DFT results

- Ba2Nb7H2O8 in I4/mmm: DFT (r2SCAN) compression modulus 95 GPa
- ScRu2OsAlSi3 in P-1: DFT (r2SCAN) compression modulus 193 GPa
- Fe(SO4)F in P4/n: DFT (r2SCAN) cell volume per atom 11.1 Å³/atom
- Pt3InN in Pm-3m: DFT (r2SCAN) total magnetic moment per atom 0.00 μB/atom
- La3Au3Sb4 in I-43d: DFT (r2SCAN) compression modulus 78 GPa
- Mg2Hg7Se2S7 in Imm2: r2SCAN+rVV10 calculated min. direct gap 0.46 eV
- Li2CaZrF8 in I-4m2: hybrid DFT (HSE06) E_form -3.71 eV per atom
- AlSiCN in Pmn21: DFT (r2SCAN) total magnetic moment per atom 0.00 μB/atom
- Al12O17 in P63mc: hybrid DFT (HSE06) calculated E_gap 4.02 eV
- VW2Ni4Pt2 in Immm: DFT (r2SCAN) modulus of rigidity 114 GPa, Young's modulus (Y) 300 GPa
- Ta11WB6 in Cm: DFT (r2SCAN) cell volume per atom 13.4 Å³/atom
- Sc6Hg2B10Bi in P3m1: PBEsol, for its lowest face surface energy 0.17 J/m^2, WF 4.43 eV
- K2SrB3CN2 in C2: RPA on RPBE's orbitals, for r2SCAN+rVV10's lowest face RPA surface energy 0.25 J/m^2
- Ba4Tb8Rh14Ir9 in P2/m: DFT (r2SCAN) theoretical density 12.35 g/cc, energy relative to competing phases 29 meV atom⁻¹, DOS at the Fermi level 0.66 per eV per atom
- K2SbOF5 in Cm: hybrid DFT (HSE06) calculated E_gap 5.03 eV
- PbCu4Au3O12 in P2, (001) slab: DFT (r2SCAN) H2O adsorption energy (r2SCAN) -0.93 eV, NH3 adsorption energy (r2SCAN) -1.21 eV, H2O adsorption energy minus NH3 adsorption energy with the r2SCAN meta-GGA functional 0.27 eV
- ScHfVAl3 in R3m, (11-20) slab: DFT (r2SCAN) surface energy σ 1.84 J/m^2
- Nb2Co2AlSb in I-42d: DFT (r2SCAN) total magnetic moment per atom 0.00 μB/atom
- Li2Si2O5 in Pbcm: DFT (r2SCAN) theoretical density 2.38 g/cc, energy relative to competing phases -2 meV atom⁻¹, E_coh per atom 5.80 eV per atom [experiment: Li2Si2O5 (Cc): density = 2.454 g/cm³]
- rhombohedral LaFeO3 in R-3c: r2SCAN+U E_form -2.84 eV per atom [experiment: LaFeO3 (Pnma): formation enthalpy = -1374 kJ/mol (298 K)]
- Gd7Cu16TaO32 in P2: r2SCAN+U (remark: the magnetic order is undecided) total magnetic moment per atom 0.41 μB/atom
- Ni7Pt4Te in I4/mmm, (001) slab: DFT (r2SCAN) electron work function 4.47 eV
- Ba12Zn12PdZrS28 in I4/m, (110) slab: DFT (r2SCAN) surface energy σ 0.55 J/m^2
- Zr4SiB2N2 in P-6m2, face: (0 0 1), rich: N: DFT (r2SCAN) surface formation energy of the most stable termination of the (001) facet at the upper limit of the nitrogen chemical potential 2.07 J/m^2, (001) work function (most stable termination, N-rich limit) 5.06 eV
- Zn3BN3 in P63/mmc, (10-10) surface: DFT (r2SCAN) surface energy σ 0.93 J/m^2
- Co3Pt7Ga2 in Immm: DFT (r2SCAN) E_form -0.33 eV per atom
- CrRuRh2InAs12 in P-1, H interstitial (H(i)): DFT (r2SCAN) E_bind (single H interstitial) -0.57 eV, ΔV on adding one H atom 2.9 Å^3, Δμ_tot of the cell upon incorporation of a single H atom -0.72 Bohr magnetons
- In8Te in P-3m1, (01-13) slab: r2SCAN+rVV10 electron work function 4.15 eV
- Pb4Sn11MoTe16 in I4/mmm: r2SCAN+rVV10 cell volume per atom 32.0 Å³/atom
- BiRh2Te3 in Pc: DFT (r2SCAN) E_form -0.42 eV per atom
- Y7Ni4Sb3Te6 in P31m: evGW0 calculated E_gap 0.62 eV
- Cs3LaF6 in Ia-3: r2SCAN+rVV10 compression modulus 26 GPa